Simulation summary

Calculations on InBSb2 (space group R3m) with LDA yield a ΔEf of 0.4 eV atom⁻¹.

Calculations on As4Te3 (space group R-3m) with HSE06 (remark: doubtful: it includes the strain energy of another functional's geometry) yield a ΔEf of 0.1 eV atom⁻¹.

With PBEsol, we obtain for Rb4TlH5 (space group No. 166) a ΔEf of -0.1 eV atom⁻¹.

With PET-OMat-S (machine-learned potential), we obtain for Cu5Rh7 (space group P3m1) a ΔEf of 0.1 eV atom⁻¹.

With PET-OMat-S+D3(BJ) (machine-learned potential), we obtain for LiCd2GaSe3S (space group No. 9) a ΔEf of -0.7 eV atom⁻¹.

With HSE06, we obtain for PbGe3Se2Te2 (space group No. 42) (remark: doubtful: it includes the strain energy of another functional's geometry) a ΔEf of -0.2 eV atom⁻¹.

Calculations on Pb4CdTe5 (space group No. 187) with PBEsol yield a ΔEf of -0.2 eV atom⁻¹.

Calculations on ordered Sr0.75Ca0.25ZnO2 (space group No. 6) with PBEsol yield a ΔEf of -2.2 eV atom⁻¹.

Calculations on Hf4SiC3 (space group P63/mmc) with PET-OMAD-S (machine-learned potential) yield a ΔEf of -1.0 eV atom⁻¹.

With MS1, we obtain for Fe5Ga (space group No. 123) a ΔEf of -0.1 eV atom⁻¹.

With PBEsol, we obtain for Cr2Co (space group No. 227) a ΔEf of 0.3 eV atom⁻¹.

Calculations on B2 YAs with r2SCAN yield a ΔEf of -1.3 eV atom⁻¹. In experiments on YAs (Fm-3m), the formation enthalpy is -324 kJ/mol, or -1.68 eV/atom (298 K, thermochemical tables).

With PBEsol, we obtain for CaCuPH (space group P63mc) a ΔEf of -0.6 eV atom⁻¹.

Calculations on Ni4BSi (space group P4/mmm) with PET-OMat-S (machine-learned potential) yield a ΔEf of -0.3 eV atom⁻¹.

With PET-OMat-S (machine-learned potential), we obtain for IrNi3Si2 (space group No. 187) a ΔEf of -0.4 eV atom⁻¹.

With SCAN, we obtain for Sn5Si10C (space group P3m1) (remark: doubtful: it includes the strain energy of another functional's geometry) a ΔEf of 0.3 eV atom⁻¹.

Calculations on C2H6O6 (space group P21/c) with rVV10 yield a ΔEf of -1.1 eV atom⁻¹. Measurements on it find a formation enthalpy of -1426 kJ/mol (298 K, combustion calorimetry).

With r2SCAN-L, we obtain for Sc3IrO6 (space group No. 148) (remark: doubtful: it includes the strain energy of another functional's geometry) a ΔEf of -3.0 eV atom⁻¹.

With SevenNet-0 (machine-learned potential), we obtain for TbOF (space group P4/nmm) a ΔEf of -3.8 eV atom⁻¹.

With MACE-MPA-0+D3(BJ) (machine-learned potential), we obtain for LuHf2NbO8 (space group No. 119) a ΔEf of -3.2 eV atom⁻¹.

Calculations on Cs3AsS4 (space group No. 217) with HSE06 yield a ΔEf of -1.0 eV atom⁻¹.

Calculations on WB2 (space group No. 166) with SCAN (remark: doubtful: it includes the strain energy of another functional's geometry) yield a ΔEf of -0.3 eV atom⁻¹.

With vdW-DF2, we obtain for Ta2Co2AlSb (space group I-42d) a ΔEf of -0.3 eV atom⁻¹.

With SevenNet-0 (machine-learned potential), we obtain for TaTiCo6 (space group I4mm) a ΔEf of -0.3 eV atom⁻¹.